Simulation summary

formula  space group  system  theory  remark  result  experimental value
FePd2Pt  Fmmm  spins antiparallel between neighbouring (100) planes  DFT (PBE)  -  net spin moment 0.0 μ_B/atom  -
L10 NiPt  P4/mmm  -  DFT (PBEsol)  -  net spin moment 0.5 μ_B/atom  NiPt (disordered, Fm-3m): saturation moment per atom = 0.25 μB (disordered, vibrating sample magnetometer)
NiO  -  sheet  HSE06 hybrid DFT  -  net spin moment 0.7 μ_B/atom  -
ordered Hf0.5Zr0.5O2  Pmmn  -  HSE06@PBE  -  computed E_g 6.2 eV  -
HfSn3Se8  -  two-dimensional structure, both in-plane lattice constants changed by +2%  DFT (PBEsol)  -  mean NN distance 2.706 Å; thickness t measured between outermost atomic centres 3.161 Å; shortest Sn nearest-neighbour distance 2.712 Å; maximum first-shell Sn–neighbour separation r_max 2.777 Å  -
Sn2ZrGeO8  Pmm2  -  AM05  -  electron band mass 0.22 m0  -
MoFe  Cmme  uniaxial strain ε = +1% along [100]  DFT (PBEsol)  -  cell parameter a 3.134 Å; cell parameter along the b axis 4.155 Å; c lattice constant 8.173 Å; D_calc 9.474 g/cm3; mean NN distance 2.487 Å; shortest Mo nearest-neighbour distance 2.567 Å  unstrained MoFe (P42/mnm): density = 9 g/cm³
GeSi5N8  Pm  +1.5% biaxial strain in the (001) plane, other dimensions held  HSE06@PBE  -  computed minimum vertical band gap 5.341 eV  -
ordered In0.5Ga0.5N  P3m1  +1.5% biaxial strain parallel to (10-10)  DFT (PBE)  -  c lattice constant 5.645 Å; D_calc 6.226 g/cm3; mean NN distance 2.028 Å; shortest Ga nearest-neighbour distance 1.963 Å; maximum first-shell Ga–neighbour separation r_max 2.069 Å; strain along the (10-10) plane normal -1.078 %  -
TaNbN2  P-6m2  -  PET-MAD-S 1.6 (machine-learned potential)  without LO-TO splitting  highest optical phonon frequency at Γ 819 cm^-1  -
rock-salt ScN  Fm-3m  -  MS2  -  cell volume per atom 11 Å³/atom  volume = 11.46 Å³/atom (diffraction)
HfGeSi2O8  Pm  -  DFT (PBEsol)  -  lowest zone-center optical phonon frequency (negative if imaginary) 122.5 cm^-1  -
L12 ScGa3  Pm-3m  -  SevenNet-l3i5 (machine-learned potential)  -  aggregate compressional wave velocity V_P 3.926 km s⁻¹; isotropic aggregate V_S 1.791 km s⁻¹; elastic Debye temperature θ_D 231.4 K  -
ZrTa3Si4  Pmmm  -  PET-OMat-S (machine-learned potential)  -  cell volume per atom 16 Å³/atom  -
ordered Hg0.5Zn0.5S  P3m1  biaxially strained by -3.6% in the (0001) plane, cell otherwise fixed  PET-OMat-S+D3(BJ) (machine-learned potential)  -  lowest zone-center optical phonon frequency (negative if imaginary) 26.92 cm^-1  -
CsCl-type SiRu  Pm-3m  -1.6% biaxial strain parallel to (001)  PET-OMat-S (machine-learned potential)  -  strain-induced change in total energy 11.54 meV atom⁻¹; average of the two in-plane principal stresses (tension taken as positive) -9.274 GPa  -
Ag  Im-3m  -  DFT (PBE)  -  D(E) averaged from about 0.2 eV below to about 0.2 eV above E_F 0.289 states/eV per atom; ⟨v_F⟩ 13.62 10⁵ m/s; stiffness matrix element C11 83.15 GPa; stiffness matrix element C12 91.93 GPa; stiffness matrix element C44 52.37 GPa  -
WSTe  P-6m2  +3.6% strain along the [11-20] axis, no transverse cell relaxation  PBE+D3(BJ)  -  strain-induced change in total energy 14.17 meV atom⁻¹; uniaxial stress (tension positive) 6.083 GPa  -
GaY2BN4  Pm  -  DFT (PBEsol)  -  cell volume per atom 12 Å³/atom  -
Cu3Sn  P6_3/mmc  -  LDA (VWN)  doubtful  D(E) averaged from about 0.2 eV below to about 0.2 eV above E_F 0.288 states/eV per atom  -
AuCl  P4_2/ncm  -  rev-vdW-DF2  -  bulk modulus B 18 GPa  -
InGa5P6  P3m1  -  vdW-DF  -  computed E_g 0.7 eV  -
Ta2WMo2  Fmmm  +3% biaxial strain parallel to (001)  EAM (force field)  -  cell volume per atom 17 Å³/atom  -
PbSiGe2  P-4m2  [100]–[001] shear strain: +3%  rSCAN  -  D(E) averaged from about 0.2 eV below to about 0.2 eV above E_F 0.059 states/eV per atom  -
PbSn2O3  P4/nmm  -  PBE0@PBE  -  computed minimum vertical band gap 2.697 eV  -
SiGe  Fm-3m  -  revPBE  -  cell volume per atom 19 Å³/atom  -
ordered AlP0.5As0.5  Pm  uniaxial strain ε = -0.8% along [010]  DFT (PBE)  without LO-TO splitting  highest optical phonon frequency at Γ 422 cm^-1  -
ordered W0.5Mo0.5Se2  P-6m2  +1.5% biaxial strain parallel to (0001)  PET-OMAD-S+D3(BJ) (machine-learned potential)  -  strain-induced change in total energy 6.342 meV atom⁻¹; average of the two in-plane principal stresses (tension taken as positive) 3.523 GPa  -
Ba5Nb4MnO15  R-3m  -  r2SCAN meta-GGA  -  net spin moment 0.2 μ_B/atom  -
MgAuGa  P-62m  -1% biaxial strain parallel to (11-20)  r2SCAN meta-GGA  -  D(E) averaged from about 0.2 eV below to about 0.2 eV above E_F 0.270 states/eV per atom; strain-induced change in total energy 1.595 meV atom⁻¹; average of the two in-plane principal stresses (tension taken as positive) -1.333 GPa  -
Al4SnO8  C2/m  -1.5% biaxial strain parallel to (001)  PBE+D3(BJ)  -  computed minimum vertical band gap 3.658 eV  -
ordered CaZr0.5Ti0.5O3  Fm-3m  -  MACE-MPA-0 (machine-learned potential)  without LO-TO splitting  highest optical phonon frequency at Γ 860 cm^-1  -